DFT (r2SCAN) predicts that rock salt BaSe in Fm3̄m has a volume of 37.1 Å³ per atom. Experimentally, BaSe (Fm-3m) has a volume of 35.94 Å³/atom (diffraction).
DFT (PBE) gives WMoSi₄ in P2 (-1.5% biaxial strain in the (001) plane) (remark: doubtful: it includes the strain energy of another functional's geometry) an E(ε) − E(0) of 18.47 meV per atom.